HSE06 hybrid DFT run on maricite-type FeNaO4P finished: calculated Eg (direct) = 4.08 eV
a search for surface states (r2SCAN) run on Mg2ZnAs2 (P3m1) (remark: a learned potential puts a cut that couldn't be used 0.22 J/m² lower) finished: calculated intrusion of empty surface bands into the bulk gap = 0.12 eV, calculated extent of occupied surface states into the band gap = 0.00 eV, calculated total extent of surface states into the band gap = 0.12 eV
derived from HSE06, and from the study of self-trapping (r2SCAN, with the carrier's self-interaction removed), with any spin-orbit correction run on scheelite CaO4W finished: calculated Eg (incl. any SOC shift) − small electron polaron level depth = 3.92 eV
r2SCAN+U run on triclinic BCu8Nb4O32Sr8Y3 (P1) finished: atomic volume = 12 Å3/atom
r2SCAN+rVV10 run on monoclinic Ge3SbTe6 (P21/m), (10-1) slab finished: work function Φ = 4.5 eV
r2SCAN, quasi-harmonic to first order run on WC-type HfS (P-6m2) finished: direction-averaged linear expansion coefficient αL(300 K) computed with the r2SCAN functional = 6.9 ppm/°C, mean αL (r²SCAN, 300–1000 K) = 7.5 ppm/°C, mode-averaged Grüneisen parameter at 300 K calculated with the r²SCAN functional = 1.52, r2SCAN thermal pressure coefficient at 300 K = 3.27 MPa/K
r2SCAN+rVV10 run on monoclinic O4SiTh (P21/c) finished: bulk modulus K = 169 GPa
DFT-LDA run on YPd2P2 (I4/mmm) finished: formation enthalpy = -1.1 eV atom⁻¹
r2SCAN+rVV10 run on tetragonal Ag2S4SiSr (I-42m), (001) slab finished: γ_surf = 0.6 J m⁻²
r2SCAN meta-GGA run on orthorhombic Ru2SiY2 (Immm) finished: G-modulus = 27 GPa, elastic modulus = 76 GPa
r2SCAN meta-GGA run on cubic KNbO3 finished: atomic volume = 13 Å3/atom; vs measured: KNbO3 (P4mm): volume = 12.98 Å³/atom (diffraction)
r2SCAN meta-GGA run on γ-O8Pb3V2, (10-11) slab (remark: perhaps lowered by a distortion) finished: γ_surf = 0.6 J m⁻²
a hydrogen-like model (on r2SCAN+rVV10's band mass) run on monoclinic Pb2Rb2Se3 (C2/c), Na_Pb (remark: a hydrogen-like estimate) finished: EA − EV = 0.01 eV, deepest defect transition level, from the nearer of the VBM and CBM = 0.01 eV
HSE06 hybrid DFT run on triclinic Al24B7CoN32 (P1) finished: calculated band-gap energy = 2.0 eV
RPBE run on hexagonal CaCu3Pd2 (P6/mmm), (11-21) slab (remark: on (11−21), C next to Cu and Pd, O to Ca and Cu) finished: RPBE energy barrier for CO2 dissociation from the molecularly adsorbed state = 0.27 eV, DFT-RPBE energy of side-by-side CO2 dissociation products = -0.29 eV
DFT (PBEsol) run on tetragonal Au2Hf (I4/mmm) finished: bulk modulus K = 177 GPa
py-sc-fermi, on r2SCAN's energies with HSE06's band edges run on tetragonal O4SnTi (P-421m), put: acceptor, on: cation, density: saturated, kelvin: 300, level: hse06-edges finished: log₁₀(p/cm⁻³) at 300 K = 3.7, EF − EV at 300 K = 0.95 eV
r2SCAN meta-GGA run on tetragonal CrMgO4 (I41/a), (001) slab, spin polarisation off finished: γ_surf = 0.2 J m⁻²
HSE06, as a correction to r2SCAN run on BaCu2O2 (I41/amd), (100) surface finished: E_vac − EC (HSE06) = 1.50 eV, ionization energy of the lowest-energy surface (HSE06) = 4.11 eV
r2SCAN meta-GGA run on orthorhombic Hf3N2O3 (Cmcm), (023) slab finished: γ_surf = 1.3 J m⁻²
r2SCAN+rVV10 run on monoclinic S2Sb3Te2 (C2/m), (401) slab finished: γ_surf = 0.3 J m⁻²
HSE06, as a correction to r2SCAN+rVV10 run on Li2PbGeS4 (I-42m), (101) surface finished: ionisation energy calculated with HSE06 = 5.82 eV, E_vac − E_CBM (HSE06, most stable face) = 2.76 eV
r2SCAN+U run on tetragonal CaMg24Ni4O32Zn3 (I4/mmm) finished: magnetic moment = 0.0 μB/atom
r2SCAN+U run on Fe5O7 (Cm), (010) surface finished: adsorption energy E_ads of CO on a surface metal or metalloid cation = -0.60 eV